First-principles data

O6 Ra4 Ti1 in R-3c, No. 167
functional: DFT (r2SCAN)
density: 8.33 g/cm³
energy above competing phases: 102 meV/atom
cohesive energy: 5.36 eV/atom

Sc2 Te3 in P-31c, No. 163
functional: r2SCAN+rVV10
computed band gap: 0.47 eV

CaPoO3 in Pna21
functional: DFT (r2SCAN)
density: 6.50 g/cm³
energy above competing phases: 9 meV/atom
cohesive energy: 4.57 eV/atom

Ba1 Li2 Se4 Ti1 in I-42m, No. 121
functional: r2SCAN+rVV10
formation energy: -1.61 eV per atom

Al2 Si4 W3 in C2, No. 5
functional: DFT (r2SCAN)
formation energy: -0.27 eV per atom

Ba2 O8 Si3 in P21/c, No. 14
functional: DFT (r2SCAN)
volume: 16.1 Å³ per atom
measured: volume = 15.64 Å³/atom (diffraction)

Cd2 Cl6 Cs1 Rb1 in Pmn21, No. 31
functional: hybrid DFT (HSE06)
computed least direct gap: 3.35 eV
computed band gap with spin-orbit coupling: 3.34 eV

Ga4 Ge2 Pt1 Rb1 in P4/mmm, No. 123, compare: mixture
functional: BEEF-vdW against the same mixture relaxed again
remark: relaxed again to a volume 10% larger than its try's
energy in BEEF-vdW above the mixture of its competing phases: 27 meV per atom

Ge3 Ni4 Si1 Zr4 in P-43m, No. 215
functional: the study of doping limits (r2SCAN+rVV10, against HSE06's band edges)
p-type doping limit above the valence-band top: -0.30 eV
n-type doping limit below the conduction-band bottom: -0.93 eV

Zr2NbN3 in I4/mmm
functional: DFT (r2SCAN)
bulk modulus: 273 GPa

B1 N1 Ti2 in Cmcm, No. 63
functional: the RPA on formation and cohesion (on r2SCAN's orbitals)
remark: from hcp Ti
formation energy by the RPA: -1.33 eV per atom

LaAg2In in Fm-3m
functional: DFT (r2SCAN)
formation energy: -0.40 eV per atom

Al1 In1 N2 in I-42d, No. 122
functional: r2SCAN+rVV10
bulk modulus: 176 GPa

(001)-oriented Cu1 P15 surface in P21/c, No. 14
functional: DFT (r2SCAN)
surface energy: 0.12 J/m²

(10-10)-oriented Ga1 Mg1 Rh2 surface in P63/mmc, No. 194
functional: DFT (r2SCAN)
surface energy: 1.50 J/m²

(100)-oriented Hf1 In1 Ir2 surface in I4/mmm, No. 139
functional: DFT (r2SCAN)
work function: 4.36 eV

HgCdTe2 in I-42m
functional: r2SCAN+rVV10
shear modulus: 8 GPa
Young's modulus: 20 GPa

Al1 Ca2 Nb1 O6 in R3, No. 146
functional: G0W0 with spin-orbit coupling
computed band gap: 6.22 eV

CaV4O9 in P4/n
functional: r2SCAN+U
formation energy: -2.66 eV per atom

Fe7 In1 Pb1 S32 Sc15 in Cm, No. 8
functional: DFT (r2SCAN)
computed band gap: 0.37 eV

Ba3 F1 Hf1 O8 Sc1 Zr1 in Imma, No. 74
functional: hybrid DFT (HSE06)
net magnetic moment: 0.00 μB per atom

Ta2W3Au2 in I4/mmm, (001) surface
functional: DFT (PBEsol)
work function: 5.10 eV

(100)-oriented Eu3 Ga1 O1 surface in I4/mcm, No. 140
functional: DFT (r2SCAN)
work function: 2.23 eV

(001)-oriented Cs1 N4 O2 Pa3 surface in P21/m, No. 11
functional: r2SCAN+rVV10
work function: 1.50 eV

Ga2 O12 Se3 in R-3, No. 148
functional: r2SCAN+rVV10
computed band gap: 3.67 eV

Al1 Pt9 in P-62m, No. 189
functional: DFT (r2SCAN)
density: 19.59 g/cm³
energy above competing phases: 33 meV/atom
cohesive energy: 5.74 eV/atom
states at Fermi level: 1.26 per eV per atom

(010)-oriented Sn1 Sr1 Te2 surface in Pmn21, No. 31
functional: DFT (r2SCAN)
surface energy: 0.19 J/m²

Al2 Fe3 Nb3 in P63/mmc, No. 194
functional: DFT (r2SCAN)
largest atomic moment: 2.60 μB
magnetisation: 0.27 T
size of the spin polarisation at Fermi level: 33 %
lead of parallel spins over the best other order: -69 meV per magnetic atom

Co3 Ni2 Y1 in P6/mmm, No. 191
functional: DFT (r2SCAN)
volume: 13.6 Å³ per atom

P4 Rh4 U3 in Immm, No. 71
functional: DFT (r2SCAN)
volume: 16.3 Å³ per atom

N4 Si1 Zr2 in Fd-3m, No. 227
functional: r2SCANh
formation energy: -1.33 eV per atom

(110)-oriented Co1 Se2 Zn1 surface in I-42d, No. 122, slab: large
functional: the study of adsorption in HSE06 (starting from r2SCAN+rVV10's structures)
adsorption energy of CO by HSE06: -0.71 eV